Formula & Symmetry & System & Theory & Remark & Result & measured \\
\hline
VTiCN & R3m & neutral H interstitial defect, 28-site supercell & DFT (PBEsol) & - & density of states N(E) averaged over approximately EF ± 0.4 eV 0.419 states/eV per atom & - \\
In3AsSb2(11-20) surface & P3m1 & 4.5 Å thick film & DFT (PBE) & - & calculated bandgap energy 1.2 eV & - \\
vacancy-ordered double perovskite Cs2ZrI6(111) surface & - & 20.0 Å thick film & DFT (PBE) & - & ionization energy 5.4 eV & - \\
In & Im-3m & - & DFT (PBEsol) & - & cell volume per atom 25 Å3/atom & In (I4/mmm): volume 26.14 Å³/atom (diffraction) \\
ordered AlAs0.5Sb0.5 & R3m & - & DFT (PBE) & - & unit-cell parameter a 4.229 Å; unit-cell edge length c 20.77 Å & - \\
MgZnO2 & P3m1 & neutral Mg-on-Zn antisite (site 2 of 4), 48-atom cell, from the pure elements & DFT (PBE) & - & ΔEf -2.5 eV & - \\
tantalum molybdenum nitride (TaMoN2) & Pmm2 & neutral Ta-on-Mo antisite, 32-site supercell & revTPSS & - & density of states N(E) averaged over approximately EF ± 0.4 eV 0.372 states/eV per atom & - \\
Fe2CoNi intermetallic & Pmmm & (110) facet, 8.1 Å thick film & DFT (PBEsol) & - & WF 5.0 eV & - \\
WSeS & C2/m & two-dimensional crystal, N = 2 layers & DFT (LDA) & - & ionization energy 5.3 eV & - \\
thallium indium selenide (TlInSe2) & I4/mcm & (101) facet, 5.1 Å thick film & DFT (LDA) & - & surface energy γ 0.3 J/m² & - \\
indium aluminum nitride (InAl2N3) & Cm & - & DFT (PBE) & - & mean Al–neighbor distance (4 nearest neighbors) 1.926 Å & - \\
tin sulfide (SnS2) & Fd-3m & - & PBE+D3 & - & calculated direct band gap 1.263 eV & SnS2 (P-3m1): smallest direct gap 2.88 eV (optical measurement) \\
calcium germanide (Ca2Ge) & Pnma & - & hybrid DFT (HSE06) & - & calculated direct band gap 0.754 eV & - \\
Cs2SeBr6(111) surface & Fm-3m & 12.3 Å thick film & DFT (r2SCAN) & - & surface energy γ 0.1 J/m² & - \\
ordered Ga0.8Al0.2Sb & Cm & substitutional Si on the Sb site (site 1 of 5), 1 out of 15 & DFT (r2SCAN) & doubtful & substitution energy 0.8 eV & - \\
quartz-type GeO2(0001) surface & - & 7.7 Å thick film & PBE0@PBE & - & EA 4.9 eV & - \\
SnGe3Si2N8 & Pm & substitutional Al on the Si site (site 1 of 2), 1 out of 4 & DFT (PBE) & doubtful: the moment doesn't fit the electron count, so bands are partly filled on this k-mesh & cell spin magnetic moment 0.682 μB; highest spin moment of any atom 0.167 μB & - \\
tantalum vanadium oxide (Ta3VO8) & Cmmm & - & WC & - & density of states N(E) averaged over approximately EF ± 0.4 eV 0.392 states/eV per atom; DOS spin polarization near EF 23.93 %; highest spin moment of any atom 2.236 μB & - \\
ordered In0.5Ga0.5S & P63mc & two-dimensional crystal, N = 4 layers & optB88-vdW & - & electron effective mass m* 0.21 m_0 & - \\
orthorhombic MgSiN2 & Pna21 & - & HSE06@PBE & - & calculated direct band gap 5.950 eV & MgSiN2 (Pna21): smallest direct gap 6.35 eV (film, optical transmittance) \\
Ge2SiC & P3m1 & Sb substituting for Ge (next to 1 C), 1 in 18 & PBE+D3(BJ) & doubtful: it includes the strain energy of another functional's geometry & substitution energy 1.5 eV & - \\
fluorite-type BaF2(111) surface & - & 14.5 Å thick film & hybrid DFT (HSE06) & - & EA 1.0 eV & - \\
indium aluminum nitride (In2AlN3) & - & thin (100)-oriented layer, thickness ≈ 10 Å, indices referred to the ordered cell, Ga substituted for the outermost In & WC & - & calculated bandgap energy 1.1 eV & - \\
Ga3Al3AsP5 & Cm & - & PBE+D3(BJ) & - & harmonic average of the effective mass of holes over crystal directions 0.270 m_0 & - \\
cadmium mercury zinc sulfide (CdHgZnS3) & Imm2 & (010) facet, 7.9 Å thick film & PBE+D3(BJ) & - & ionization energy 5.7 eV & - \\
hafnium zirconium nitride (HfZr2N3) & Immm & (010) facet, 4.5 Å thick film & DFT (LDA) & - & WF 2.9 eV & - \\
face-centered cubic Au(001) surface & - & 6.1 Å thick film & DFT (PBEsol) & - & surface energy γ 1.2 J/m² & Au (fcc, Fm-3m): mean surface energy 1.4 J/m² (solid surface tension) \\
W2S3Te & P3m1 & As substituting for S (site 3 of 3), 1 in 12 & PBE+D3(BJ) & - & substitution energy 1.7 eV & - \\
perovskite MgGeO3(100) surface & - & 10.3 Å thick film & SevenNet-0 (machine-learned potential) & - & surface energy γ 1.1 J/m² & - \\
lithium antimonide (LiSb) & P4/mmm & - & rSCAN & doubtful & density of states N(E) averaged over approximately EF ± 0.4 eV 0.324 states/eV per atom & - \\
chalcopyrite MgSiAs2 & - & neutral Li interstitial defect, supercell size: 32 atoms, reference: pure elements & PBE+D4 & doubtful: it includes the strain energy of another functional's geometry & ΔEf 0.6 eV & - \\
Pd6GeSi2 & P3 & - & DFT (PBE) & - & density of states N(E) averaged over approximately EF ± 0.4 eV 0.226 states/eV per atom & - \\